Simulation summary

Crystal & Symmetry & Functional & Result & observed \\
\hline
LaCa3Te4 & Cmmm & r²SCAN+rVV10 & incompressibility 46 GPa & - \\
MgZr2N & R3m & r2SCAN & magnitude of the N quadrupole coupling constant 0.141 MHz; highest N NQR frequency 0.106 MHz & - \\
C6H4BrNO2Pb & C2/c & r²SCAN + SOC & r2SCAN gap with SOC 2.89 eV & - \\
Sr2Sn(Se4)(OH)6·6H2O & P-1 & r²SCAN+rVV10 & average net Bader charge per Sr atom 1.70 e; average net Bader charge per Sn atom 2.60 e; average net Bader charge per O atom -1.27 e; average net Bader charge per H atom 0.59 e; average net Bader charge per Se atom -0.33 e & - \\
AlHgSeBr & P3m1 & r²SCAN+rVV10 shifted to the HSE06 gap & theoretical absorption edge offset above Eg 0.50 eV; threshold energy for direct absorption of 10 per micrometer 2.85 eV; direct absorption coefficient at 589 nm 0.00 per μm; η_max of an ideal 0.5 μm thick solar cell (direct transitions only) 6.2 % & - \\
Sr2BN2Cl & Pnma & r2SCAN & magnitude of the Cl quadrupole coupling constant 3.35 MHz; highest Cl NQR frequency 1.82 MHz & - \\
NiMn2Fe3P6O24 & P1 & r²SCAN+U & dNN(P–O) 1.50 Å; dNN(Fe–O) 1.88 Å; dNN(Ni–O) 1.88 Å; dNN(Mn–O) 1.97 Å & - \\
alpha-TeO2 & P41212 & r²SCAN shifted to the HSE06 gap & refractive index at 589 nm (E ⊥ c) 2.24; real part of the refractive index for E ∥ c at 589 nm 2.37 & refractive index 2.2039 (single crystal, at 1060 nm, in the basal plane, 273 K, 0 °C value of a linear temperature fit), refractive index 2.411 (tetragonal, single crystal, at 632.8 nm, along c) \\
In2Mg2Se4S & P-3m1 & r²SCAN+rVV10 shifted to the HSE06 gap & refractive index extrapolated to infinite wavelength 2.49; high-frequency dielectric constant ε∞ 6.18; refractive index n (λ = 589 nm) 2.70; long-wavelength birefringence 0.210; birefringence at a wavelength of 589 nm 0.374; threshold energy for direct absorption of 1 per micrometer 2.12 eV & - \\
PtRh3Ru3 & P63/m & r2SCAN & density of states at the Fermi level 1.23 per eV per atom & - \\
TaVGe4 & C2/m & r2SCAN & electric field gradient (EFG) Vzz at tantalum nuclei -3.99 ×10²¹ V/m²; EFG asymmetry (Ta) 0.69; magnitude of the Ta quadrupole coupling constant 306 MHz; highest Ta NQR frequency 62.2 MHz; electric field gradient (EFG) Vzz at vanadium nuclei -1.23 ×10²¹ V/m²; EFG asymmetry (V) 0.95 & - \\
ordered FeAs0.5P1.5 & Pm & r²SCAN shifted to the HSE06 gap & refractive index extrapolated to infinite wavelength 3.90; high-frequency dielectric constant ε∞ 15.2; refractive index n (λ = 589 nm) 4.58; long-wavelength birefringence 0.227; birefringence at a wavelength of 589 nm 0.558; threshold energy for direct absorption of 1 per micrometer 1.86 eV & - \\